Simulation summary

We ran optPBE-vdW on ordered Cu<sub>4</sub>Sn<sub>0.5</sub>Si<sub>0.5</sub> (P4/m) (remark: doubtful) and found that its density of states within about 0.4 eV of the Fermi level is 0.271 states/eV per atom.
When LaNiSn (P4/nmm) is calculated with hybrid DFT (HSE06), the computed band gap is 0.0 eV. Measurements on LaNiSn (Pnma) find a band gap of 0 eV (a metal, no gap).
When hexagonal TiB<sub>2</sub> (biaxial ε<sub>∥</sub> = +2.4%, (10-10) plane) is calculated with PET-MAD-S 1.6 (machine-learned potential), the energy relative to the unstrained cell is 15.02 meV/atom and the mean in-plane stress, positive in tension is 11.42 GPa.
When Bi<sub>2</sub>CaBa<sub>2</sub> (P-3m1) is calculated with HISS, the volume is 43 Å³ per atom.
We ran hybrid DFT (HSE06) on Cu2SiS3 (Cmc21) (-1% uniaxial strain along [100]) and found that its computed smallest direct gap is 2.702 eV, its energy relative to the unstrained cell is 0.539 meV/atom and its uniaxial stress, positive in tension is -0.986 GPa. Experimentally, unstrained Cu2SiS3 (Cc) has a band gap of 2.56 eV (powder).
We ran DFT (r2SCAN) on LiAlSiO4 (I-4) and found that its formation energy is -3.0 eV per atom. Measurements on LiAlSiO4 (eucryptite) find a formation enthalpy of -2123.3 kJ/mol (298.15 K).
We ran DFT (PBEsol) on RuBe<sub>2</sub>H<sub>6</sub> (Fm-3m) and found that its lowest optical phonon at the zone centre (negative if imaginary) is -683.8 cm⁻¹, its mean electronic relative permittivity is 7.953, its long-wavelength refractive index (mean over directions) is 2.820 and its birefringence (extraordinary less ordinary index) is 0.000.
When AuSr<sub>2</sub>Sb (P4/mmm) is calculated with DFT (PBEsol), the formation energy is -0.8 eV per atom.
When ordered Al<sub>1.5</sub>In<sub>0.5</sub>S<sub>3</sub> (Cm) (biaxial ε<sub>∥</sub> = +1%, (001) plane) is calculated with DFT (PBEsol), the static dielectric constant is 7.
When MgInCu (P4/nmm) is calculated with r2SCAN+SOC, the formation energy is 0.0 eV per atom.
When CrN (P-6m2) is calculated with DFT (r2SCAN), the elastic Debye temperature is 993.9 K.
When Sc2RuNi (P4/mmm) (at 5 GPa) is calculated with DFT (PBEsol) (remark: without LO-TO splitting), the highest zone-center phonon is 337 cm⁻¹.
We ran SevenNet-0+D3(BJ) (machine-learned potential) on GeAlSbSe (P3m1) and found that its lowest optical phonon at the zone centre (negative if imaginary) is 41.95 cm⁻¹.
When Cd<sub>3</sub>MgTe<sub>2</sub>S<sub>2</sub> (Fmm2) is calculated with r2SCAN+rVV10+SOC, the formation energy is -0.8 eV per atom.
When fluorite-type Sn<sub>2</sub>Pt is calculated with BEEF-vdW, the formation energy is -0.4 eV per atom.
We ran AK13 on NaCsAsH (P3m1) and found that its electron effective mass is 0.93 electron masses.
When VAl<sub>3</sub>Fe<sub>6</sub>Si<sub>2</sub> (Cmmm) (uniaxial strain ε = +1.6% along [001]) is calculated with HISS, the density of states within about 0.4 eV of the Fermi level is 0.273 states/eV per atom, the energy relative to the unstrained cell is 3.626 meV/atom and the uniaxial stress, positive in tension is 6.621 GPa.
We ran SevenNet-0 (machine-learned potential) on CrTi<sub>2</sub>Mg (P4/mmm) and found that its lowest optical phonon at the zone centre (negative if imaginary) is 147.3 cm⁻¹.
We ran DFT (PBEsol) on AcNaSbH (P-6m2) (uniaxial strain ∥ [0001]: +2%, transverse dimensions constant) (remark: without LO-TO splitting) and found that its highest zone-center phonon is 818 cm⁻¹.
When Au3NbS3Te (R3m) is calculated with HISS, the computed band gap is 1.7 eV.
We ran DFT (LDA) on Zr2TiRh (P4/mmm) and found that its density of states within about 0.2 eV of the Fermi level is 1.298 states/eV per atom and its mean Fermi velocity is 2.704 10⁵ m/s.
When ZrPtSe2Te2 (Pm) is calculated with BEEF-vdW, the volume is 27 Å³ per atom.
When Föppl-structure LiO ([0001], [11-20] shear strain component = +1.5%) is calculated with DFT (PBEsol), the lowest optical phonon at the zone centre (negative if imaginary) is 129.4 cm⁻¹, the mean electronic relative permittivity is 3.159 and the long-wavelength refractive index (mean over directions) is 1.777.
When MgSeO<sub>4</sub> (I-4) (+1.5% biaxial strain in (001), no Poisson relaxation) is calculated with SevenNet-l3i5+D3(BJ) (machine-learned potential), the energy relative to the unstrained cell is 0.562 meV/atom and the mean in-plane stress, positive in tension is 0.332 GPa.
When ordered TiS$_{0.5}$Se$_{0.5}$Te (P3m1, trigonal) is calculated with r2SCAN+rVV10 (remark: without LO-TO splitting), the highest zone-center phonon is 341 cm⁻¹.
We ran vdW-DF3-opt1 on ZnCdMg<sub>2</sub>Se<sub>2</sub>S<sub>2</sub> (Cm) and found that its volume is 24 Å³ per atom.
When PtSn<sub>2</sub>HfS<sub>8</sub> (C2/m) is calculated with DFT (PBEsol) (remark: without LO-TO splitting), the highest zone-center phonon is 331 cm⁻¹.
When In2Ga2N3As (P3m1) is calculated with HSE03, the volume is 16 Å³ per atom.
When SnCu<sub>3</sub> (I4/mmm) is calculated with vdW-DF-cx, the computed band gap is 0.0 eV. In the lab, SnCu3 (phase not stated) shows a band gap of 0 eV (a metal, no gap).
We ran r2SCAN+rVV10 on SnTlF<sub>3</sub> (R-3) and found that its volume is 20 Å³ per atom.
When CdRuMg<sub>2</sub> (Imm2) is calculated with DFT (PBEsol), the Poisson's ratio (Hill average) is 0.318, the longitudinal speed of sound in a polycrystal is 4.630 km/s, the transverse speed of sound in a polycrystal is 2.392 km/s and the elastic Debye temperature is 310.5 K.
When RhIrMnTa (Pmmm) is calculated with HSEsol (remark: doubtful: it relaxed to a cell whose proportions differ from the given one's by over 8%), the magnetic moment is 1.0 μB per atom.